| formula | symmetry | system | method | remark | result | observed |
|---|---|---|---|---|---|---|
| B1 W2 | I4/m | non-spin-polarized | r2SCAN | - | V/N 12.3 A^3/atom | B1 W2 (I4/mcm): volume 12.26 Å³/atom (diffraction) |
| Al2 Mo1 Os3 | P-3m1 | - | HSE06, intrinsic part, bands filled at 300 K | - | spin Hall conductivity (HSE06) 4 ħ/e S/cm; SHC for spin along the spin-current direction (HSE06) 6 ħ/e S/cm | - |
| Ba1 Nb1 O3 | P6_3/mmc | - | r2SCAN, for the best-conducting or the mean polarisation | above a zero of ε1 at 0.78 eV that is too damped to count | lowest plasmon energy for the most conductive or the average polarisation 1.92 eV | - |
| Th3P4-type Th3As4 | - | temperature: 300, mass of: As, mass: 12.0 | Boltzmann equation in r2SCAN, with As's mass set to 12 | - | directionally averaged κ_L at 300 K from the r2SCAN phonon BTE with one element's mass altered 4.27 W m⁻¹ K⁻¹; largest principal value of the r2SCAN BTE lattice thermal conductivity tensor at 300 K with the mass of one element artificially altered 4.27 W m⁻¹ K⁻¹; lattice thermal conductivity along the least conductive direction at 300 K (BTE, r2SCAN, one element's atomic mass modified) 4.27 W m⁻¹ K⁻¹; lattice thermal conductivity anisotropy κ_max/κ_min at 300 K with one element's mass changed (BTE, r2SCAN) 1.00; mean phonon thermal conductivity of the isotopically pure crystal at 300 K from the Boltzmann transport equation in r2SCAN, with the mass of one element altered 4.27 W m⁻¹ K⁻¹; mean relative phonon linewidth at 300 K (BTE, r2SCAN, one element's mass changed) 2.11 % | - |
| Ca5 O6 Sr1 | C2/m | - | PBE0 | - | optical permittivity ε_opt 3.34; frequency of the softest optical mode at the Brillouin-zone center 152 cm-1; highest Γ-point phonon frequency including LO–TO splitting 557 cm-1 | - |
| Ni2 O3 | P2/m | temperature: 300 | r2SCAN+U | - | 4-phonon to total scattering rate ratio τ_4ph⁻¹/τ_tot⁻¹ for heat-carrying modes (phonon BTE, r2SCAN+U, 300 K) 3.2 %; phonon mean free path at 50% cumulative lattice thermal conductivity at 300 K (BTE, r2SCAN+U) 44.1 nm | - |
| MnCrVO6 | P-421m | - | r2SCAN+U | - | compression modulus 236 GPa | - |
| W12O32N | Amm2 | wavelength: 555, thickness: 200 | r2SCAN | - | reflectance difference between polarizations at 555 nm 11 points | - |